Calculated properties

With LDA, we obtain for In3GaSb2As2 (space group No. 38) an average volume per atom of 30.8 Å3/atom.

Calculations on Hf4Co2SnSb (space group No. 2) with PET-OMat-S (machine-learned potential) yield an E_f of -0.43 eV/atom.

With PET-OMat-S (machine-learned potential), we obtain for MgZr5Zn4(110) surface (space group No. 123) (9.4 Å film) a surface energy γ of 1.42 J/m².

Calculations on an isolated sheet of Nb2Te (space group No. 129) (2 layers) with vdW-DF3-opt1 yield an electron work function of 4.01 eV.

With PBEsol, we obtain for BaCaPb (space group No. 62) a calculated minimum vertical band gap of 0.208 eV.

With SCAN+rVV10, we obtain for LiAl3In2S4Se4 (space group No. 81) (remark: doubtful: it includes the strain energy of another functional's geometry) an E_f of -1.02 eV/atom.

Calculations on Pb2SnSSe2(010) surface (space group No. 44) (12.0 Å film) with PBEsol yield a conduction band minimum below the vacuum level of 3.61 eV.

Calculations on D03 Ta3W(110) surface (4.6 Å film) with EAM (force field) yield a surface energy γ of 2.09 J/m².

Calculations on half-Heusler ZrIrAs with PBEsol yield an average volume per atom of 18.8 Å3/atom.

Calculations on AuIn2 (space group No. 140) with PET-OMat-S (machine-learned potential) (remark: doubtful: it relaxed to a cell whose proportions differ from the given one's by over 8%) yield an average volume per atom of 23.6 Å3/atom. In experiments on AuIn2 (Fm-3m), the volume is 22.91 Å³/atom (diffraction).

With HSE06, we obtain for Y2Ir3Ga (space group No. 194) a near-Fermi-level density of states (DOS, window half-width ≈ 0.4 eV) of 0.441 states/eV per atom.

With SG4, we obtain for the point defect Zn(Al) (site 1 of 2) in Sc4Al3N7 (space group No. 12) (1 in 9) a substitutional energy of 3.69 eV.

Calculations on the point defect Cd(Sb) in a sheet of ScSbSe3 (1 in 4) with r2SCAN+rVV10 (remark: doubtful) yield an electron work function of 6.30 eV.

Calculations on the point defect Cl(O) (site 2 of 2) in a sheet of CoSb2O3Br2 (1 in 12) with r²SCAN (remark: not the ground state) yield a calculated largest eigenvalue gap in the neighborhood of the Fermi level of 1.124 eV and a calculated occupied-unoccupied gap of 0.000 eV.

Calculations on CoNiCu3 (space group R3m) with r²SCAN yield an average volume per atom of 11.1 Å3/atom.

Calculations on the point defect Cd(Ti) in Ti4O5 (space group No. 87) (25% Cd) with PBEsol+DMFT yield a long-time d-shell moment in the paramagnet (maximum over sites) of 0.330 μ_B and a max. instantaneous d moment of 1.468 μ_B.

With r²SCAN, we obtain for Ba3Sc4O9 (space group No. 166) a lattice parameter a of 5.789 Å and a unit cell dimension c of 23.82 Å.

With PBEsol, we obtain for the point defect Y(Pt) (q = 0) (next to 4 Mg and 8 Pt) in MgYPt6 (space group No. 123) (32-atom cell, from the pure elements) a ΔEf of -1.23 eV.

With MACE-MPA-0 (machine-learned potential), we obtain for In2Ga2TeS3 (space group No. 42) an average volume per atom of 27.3 Å3/atom.

Calculations on an isolated sheet of BiSb3Se4Te2 with r²SCAN yield a lattice parameter a of 4.136 Å, a b lattice parameter of 7.238 Å and a z_max − z_min of the atomic positions of 7.303 Å.

With PET-OMAD-S (machine-learned potential), we obtain for Mg2HfGa5 (space group No. 139) an average volume per atom of 17.2 Å3/atom.

Calculations on an isolated sheet of CaFAt (space group No. 129) (1 layer) with rVV10 yield a valence band maximum below the vacuum level of 5.82 eV.

Calculations on Al substituting for Si in TiPdSi (space group Pnma) (1 in 8) with HSE06 yield a calculated occupied-unoccupied gap of 0.000 eV.

With MACE-MPA-0 (machine-learned potential), we obtain for layered perovskite NaLaTiO4 an average volume per atom of 13.5 Å3/atom.